Simulation summary

Within r²SCAN+rVV10, beta-Mo$_2$ZrO$_8$ (-0.75% [001] uniaxial strain) is found to have a calculated energy band gap of 3.34 eV. Within r²SCAN+SOC, Pb$_2$Mo (I4/mcm) is found to have a calculated energy band gap of 0.00 eV. Within r2SCAN, Ba$_3$Na$_3$P$_2$Sb (P$\bar{6}$2m) is found to have an average volume per atom of 30.5 Å³/atom. Within LDA, AlGa$_2$Ni$_2$ (P$\bar{3}$m1) is found to have an average volume per atom of 13.0 Å³/atom. Within PBEsol, zinc-blende GaAs (F$\bar{4}$3m) ([001], [110] shear strain component = +4.5%) (remark: without LO-TO splitting) is found to have a top zone-centre optical mode of 268 cm-1. Experimentally, unstrained GaAs (F-43m) has a highest zone-centre phonon of 268.2 cm⁻¹ (far-infrared ellipsometry). Within HSE06, Zr$_2$N$_2$Te (P6$_3$/mmc) ((0001)-plane biaxial strain: +2%) is found to have an electronic density of states near the Fermi level (within about 0.2 eV) of 0.029 states/eV per atom, an E(ε) − E(0) of 11.53 meV atom⁻¹ and a mean in-plane stress σ$_∥$ (positive = tensile) of 5.386 GPa. BaCa2LaAu (P4/mmm) was studied in PBEsol, where its calculated energy band gap equals 0.00 eV. Within HSEsol, AlCuNiZr (F$\bar{4}$3m) is found to have an electronic density of states near the Fermi level (within about 0.2 eV) of 0.286 states/eV per atom and a mean carrier speed at the Fermi energy of 5.131 10⁵ m/s. ZnHgSeTe (Cc) was studied in PBEsol, where its average volume per atom equals 28.0 Å³/atom. CaGa2Se2Te2 (Cccm) was studied in PBEsol, where its Hill-averaged shear modulus G$_H$ equals 15.96 GPa, its Young's modulus E in the Hill approximation equals 41.32 GPa, its polycrystalline Poisson's ratio ν (Hill average) equals 0.294, its longitudinal wave speed c$_L$ in a polycrystal equals 3.275 km s⁻¹ and its transverse sound velocity v$_t$ of the polycrystalline aggregate equals 1.768 km s⁻¹. Within MS0, Ba2ZrPbO6 (Fm-3m) (-1% uniaxial strain along [111]) is found to have an average volume per atom of 15.3 Å³/atom. Within PET-OMat-S (machine-learned potential), Ga$_5$AlP$_4$Bi$_2$ (Pmm2) is found to have a formation energy of -0.21 eV per atom. Within DD-r²SCANH, Au$_2$KCs$_3$AsP (Pm) (biaxially strained by +2% in the (001) plane, cell otherwise fixed) is found to have a calculated min. direct gap of 1.877 eV. Within r2SCAN, AlZn$_2$LiS$_4$ (I$\bar{4}$2m) is found to have a direction-averaged hole mass m$_h$ (harmonic mean) of 0.739 m_0. ZnBeGe$_2$As$_4$ (I$\bar{4}$) ([100], [001] shear strain component = +2.25%) was studied in r2SCAN (remark: without LO-TO splitting), where its top zone-centre optical mode equals 511 cm-1. Within PBEsol+D3(BJ), CdNaP (P6$_3$/mmc) (remark: doubtful: it relaxed to a cell whose proportions differ from the given one's by over 8%) is found to have a direction-averaged hole mass m$_h$ (harmonic mean) of 0.111 m_0, a Hill-averaged shear modulus G$_H$ of 25.20 GPa, a Young's modulus E in the Hill approximation of 63.02 GPa, an elastic stiffness c11 of 135.3 GPa and an elastic stiffness c12 of 64.32 GPa. Pd$_3$Zn$_6$Ir$_2$Ru (Cmmm) was studied in vdW-DF-C09 (remark: doubtful: it includes the strain energy of another functional's geometry), where its formation energy equals -0.34 eV per atom. Sn$_2$CaSe$_3$ (P$\bar{3}$m1) was studied in MACE-MPA-0 (machine-learned potential) (remark: without LO-TO splitting), where its top zone-centre optical mode equals 213 cm-1. Within r²SCAN+D3(BJ)+SOC, Ga$_2$In$_3$Sc$_3$N$_8$ (P2/m) ((010)-plane biaxial strain: +1.2%) is found to have an E(ε) − E(0) of 4.277 meV atom⁻¹ and a mean in-plane stress σ$_∥$ (positive = tensile) of 4.976 GPa. Within HSE06, InGa3As4 (Pm) is found to have a calculated energy band gap of 0.76 eV. When In0.25Ga0.75As (alloy, F-43m) is measured, the band gap is 1.18 eV (film, strained on GaAs, optical measurement). Mn$_2$OSe (I$\bar{4}$2d) (constrained to the Cd$_2$OSe lattice) was studied in HSE06, where its calculated energy band gap equals 0.87 eV. Within r2SCAN, Ag$_2$Te (P2$_1$2$_1$2$_1$) is found to have a highest Γ-point phonon frequency of the simulation cell of 160.7 cm-1. FeSr$_3$O (Pm$\bar{3}$m) was studied in PBEsol (remark: doubtful: the run may have ended in a false, metastable or unconverged electronic or spin state), where its highest Γ-point phonon frequency of the simulation cell equals 244.0 cm-1. CoNb$_3$ (Fm$\bar{3}$m) was studied in r2SCAN (remark: without LO-TO splitting), where its top zone-centre optical mode equals 239 cm-1. PtSnHfSe$_6$ (R3) was studied in HSE06+D3(BJ), where its elastic stiffness c44 equals 12.93 GPa. Within TASK, Al$_2$Ga$_4$P$_3$As$_3$ (P$\bar{4}$m2) (uniaxial [100] strain of +4.5%, laterally clamped) is found to have a calculated min. direct gap of 1.902 eV. Within PBEsol, Al$_2$ScSi$_2$ (P$\bar{3}$m1) is found to have an electronic density of states near the Fermi level (within about 0.2 eV) of 0.362 states/eV per atom, a direction-averaged Drude plasma frequency of 4.490 eV, an ab-plane unscreened plasma frequency of 5.400 eV, a c-axis unscreened plasma energy of 1.470 eV, a ⟨ρλ⟩ (orientational average) of 16.35 10⁻¹⁶ Ω m² and an ab-plane ρ × λ of 11.48 10⁻¹⁶ Ω m². Ag$_3$Au (I4/mmm) (biaxially strained by -3% in the (001) plane, cell otherwise fixed) was studied in vdW-DF3-opt2, where its electronic density of states near the Fermi level (within about 0.2 eV) equals 0.252 states/eV per atom and its mean carrier speed at the Fermi energy equals 13.18 10⁵ m/s. Within r2SCAN, Ta$_2$Sr$_2$O$_7$ (Cmcm) ([100], [001] shear strain component = +1.12%) is found to have a one-third of the trace of the high-frequency dielectric tensor of 4.123 and a long-wavelength refractive index n$_∞$ averaged over polarisation directions of 2.031. Within PBEsol, NaLuBi2O6 (R3) is found to have a formation energy of -1.79 eV per atom. In5P2AsSb2 (R3m) was studied in HISS, where its calculated min. direct gap equals 0.205 eV. TaCu$_3$S$_2$Te$_2$ (Cmm2) (+1.5% [010] uniaxial strain) was studied in PBEsol, where its average volume per atom equals 22.8 Å³/atom.